DFT results

At the PBEsol level, an Y-on-W substitution in hP12-WB2 (space group #194) (6.25% Y) shows an electronic density of states near the Fermi level (within about 0.4 eV) of 0.262 states/eV per atom. At the PBEsol level, the (100) Pd5V surface (space group #65) (7.7 Å film) shows a net magnetization of 0.10 μ_B/atom. According to SevenNet-l3i5 (machine-learned potential), Ti6NO (space group #163) has a lowest zone-center optical phonon frequency (negative if imaginary) of 100.5 cm⁻¹. In the lab, HfTl2Se3 (P21/m) shows a volume of 27.78 Å³/atom (296 K, diffraction). At the r²SCAN+rVV10 level, HfTl2Se3 (space group #11) shows an atomic volume of 27.8 Å³ per atom. At the PET-OMat-S (machine-learned potential) level, Fe5PtPd4 (space group P4/mmm) shows a shear modulus (VRH average) of 77.61 GPa, a modulus of elasticity (Hill average) of 198.3 GPa, a C11 of 277.9 GPa, a C12 of 34.92 GPa, a C13 of 119.0 GPa and a C33 of 243.2 GPa. At the PBEsol level, Cd4NaAs3 (space group #166) shows an electronic density of states near the Fermi level (within about 0.4 eV) of 0.089 states/eV per atom. At the EAM (force field) level, CuPd2Pt3 (space group #164) shows a lowest zone-center optical phonon frequency (negative if imaginary) of 39.97 cm⁻¹. According to PBEsol, Ag2HgSiS4 (space group I-42m) (remark: doubtful) has an orientationally averaged electronic relative permittivity εr,∞ of 8.492 and a polarization-averaged long-wavelength refractive index of 2.914. According to TM, the (010) CdMgSeTe surface (space group #9) (8.8 Å film) (remark: doubtful: it includes the strain energy of another functional's geometry) has a surface energy γ of 0.37 J/m². According to PBEsol, a neutral vacant Pd site (site 2 of 5) in GaPd14V (space group #123) (32-atom cell) (remark: doubtful) has a net spin magnetization integrated over the cell of 1.512 μB. At the r²SCAN level, the (110) InPd2Ti surface (space group #225) (4.5 Å film) shows an electronic density of states near the Fermi level (within about 0.2 eV) of 0.982 states/eV per atom. At the PET-MAD-S 1.6 (machine-learned potential) level, Pd4Se (space group P-421c) shows a formation energy per atom of -0.17 eV/atom. According to rVV10, a neutral Li interstitial in Hf2Pt3Se5Te5 (space group P1) (30-atom cell, from the pure elements) has a ΔEf of -1.12 eV. According to AM05, a neutral vacant Pb site (next to 6 Te) in CdPb4STe4 (space group #12) (30-atom cell, from the pure elements) (remark: doubtful: it includes the strain energy of another functional's geometry) has a ΔEf of 1.87 eV. At the r²SCAN level, a Nb-on-As substitution in Ge2As2Te5 (space group #164) (1 in 8) (remark: doubtful: it includes the strain energy of another functional's geometry) shows an energy of substitution of -0.85 eV. According to mBEEF, a Pb-on-Bi substitution in BiNiLa (space group #194) (1 in 12) (remark: doubtful: it includes the strain energy of another functional's geometry) has an energy of substitution of 0.62 eV.